DFT-PBE gives BaCaRu2O6 in Imm2 (keeping the BaSrRu2O6 lattice) a density of states within about 0.2 eV of the Fermi energy of 0.392 states/eV per atom, a spin polarization near the Fermi level of -62.85 % and a largest atomic spin magnetic moment of 1.076 μB.
DFT-PBE gives HfRuTiN3 in Imm2 (remark: doubtful: it includes the strain energy of another functional's geometry) a formation enthalpy of -1.1 eV atom⁻¹.
CHGNet 0.3.0+D3(BJ) (machine-learned potential) gives GaBNP in P-6m2 ((0001) biaxial strain, ε = +2.4%) an average volume per atom of 15 Å3/atom.
LDA+SOC gives TiTaRu2 in Fm-3m (at 6 GPa) a calculated band-gap energy of 0.0 eV.
DFT-PBE predicts that Tl2CdGeTe4 in I-42m (under uniaxial strain of -1% in the [001] direction) has a lowest q = 0 optical phonon frequency ν_opt (minus sign if imaginary) of 20.06 cm^-1.
PBE+D3(BJ) gives ZrSeTe in P63mc (remark: without LO-TO splitting) a highest Γ-point phonon frequency of 244 cm^-1.
DFT-PBEsol predicts that ZrHfO4 in P21/c (under uniaxial strain of -0.75% in the [001] direction) has an a of 5.805 Å, a b lattice parameter of 4.865 Å, a cell parameter along the c axis of 5.772 Å, a mass per unit volume of 7.347 g/cm^3, an avg. NN distance r_NN of 2.085 Å and a shortest Hf nearest-neighbour distance of 2.082 Å.
PET-OMat-S (machine-learned potential) gives MnFe4Pt2Pd3 in Pm a formation enthalpy of -0.2 eV atom⁻¹.
PET-OMat-S (machine-learned potential) gives MnFeGe2 in P21 (under uniaxial strain of +1.6% in the [100] direction) a ΔE vs. the undeformed cell of 1.703 meV/atom and a uniaxial stress (+ tensile, − compressive) of 2.552 GPa.
DFT (LDA) gives wilkmanite (Ni3Se4) in C2/m ((010) biaxial strain, ε = +3%) a density of states within about 0.2 eV of the Fermi energy of 0.629 states/eV per atom.
DFT (LDA) gives In3AlO6 in R3 (remark: doubtful: it includes the strain energy of another functional's geometry) a formation enthalpy of -2.2 eV atom⁻¹.
DFT (LDA) gives MgMn in Pm-3m (keeping the LiMg lattice) a magnetic moment per atom of 1.8 μB per atom.
DFT-PBE gives Cs2CuF6 in Fm-3m an average volume per atom of 21 Å3/atom. As measured, it has a volume of 19.41 Å³/atom (diffraction).
DFT-PBEsol gives FePdNi2 in Pmm2 a density of states within about 0.2 eV of the Fermi energy of 0.793 states/eV per atom, a spin polarization near the Fermi level of -62.67 % and a largest atomic spin magnetic moment of 3.040 μB.
DFT (r2SCAN) predicts that Ti3MoAl8 in Imm2 (+3% biaxial strain parallel to (001), zero out-of-plane strain) has a density of states within about 0.4 eV of the Fermi energy of 0.556 states/eV per atom, a ΔE vs. the undeformed cell of 23.13 meV/atom and a ⟨σ_∥⟩ (tension positive) of 7.665 GPa.
hybrid DFT (HSE06) gives Pb2ZrTiO6 in Fm-3m a calculated band-gap energy of 3.6 eV.